DFT results

At the PBE0 level, Cd2MgTe4Zn (space group P3m1, trigonal) shows a calculated energy band gap of 2.54 eV.
At the r2SCAN+rVV10 level, Li2TiWO6 (space group P4/m) shows a calculated energy band gap of 1.95 eV.
According to revPBE, NaYBi (space group I4/mmm) (-4.5% biaxial strain in the (001) plane, other dimensions held) has a calculated energy band gap of 0.00 eV.
According to DFT (LDA), a two-dimensional (2D) nanosheet of ReS2Te2W has a calculated energy band gap of 0.00 eV.
According to RPBE, In2PSb (space group P3m1, trigonal) (-3.6% biaxial strain parallel to (10-10)) has a calculated energy band gap of 0.00 eV.
In the lab, RuSi (P213) shows a band gap of 0.26 eV (electrical transport). At the HSE06@PBE level, B20 ruthenium monosilicide shows a calculated energy band gap of 0.47 eV.
At the revPBE level, Bi4SSe2Te3 (space group Pm, monoclinic) (under uniaxial strain of -3% in the [001] direction, other dimensions fixed) shows a calculated energy band gap of 0.45 eV.
At the HSE06@PBE level, I6ZnZr (space group R3, rhombohedral) (shear strain of +1.5% between the [11-20] and [1-100] directions) shows a calculated energy band gap of 2.43 eV.
Experimentally, unstrained GaN (wurtzite, P63mc) has a band gap of 3.39 eV (298 K). According to HSE06@PBE, alpha-gallium mononitride (shear strain of +5.4% between the [0001] and [11-20] directions) has a calculated energy band gap of 2.76 eV.
According to DFT (LDA), Al2LaO6Y (space group R32, rhombohedral) has a calculated energy band gap of 4.49 eV.
According to DFT (LDA), BiLiSeTe (space group Pmn21, orthorhombic) ([001] axis strained uniaxially by +3%) has a calculated energy band gap of 0.92 eV.
According to GW (G₀W₀@PBE), RbSnBr3 (rubidium tin tribromide) (space group Pm-3m, cubic) (-1% biaxial strain parallel to (111)) has a calculated energy band gap of 1.19 eV.
In the lab, RuTi (Pm-3m) shows a band gap of 0 eV (B2, a metal, no gap). According to r2SCAN+rVV10, CsCl-type RuTi has a calculated energy band gap of 0.00 eV.
According to GW (G₀W₀@PBE), GeO4Ti (space group Cmmm, orthorhombic) (+0.5% biaxial strain parallel to (010)) has a calculated energy band gap of 2.83 eV.
Measurements on ZrS2 (P-3m1) find a band gap of 1.82 eV. According to rev-vdW-DF2, ZrS2 (space group Fm-3m) has a calculated energy band gap of 0.00 eV.
At the LDA (VWN) level, C6Ta4TiW (space group C2/m, monoclinic) shows a calculated energy band gap of 0.00 eV.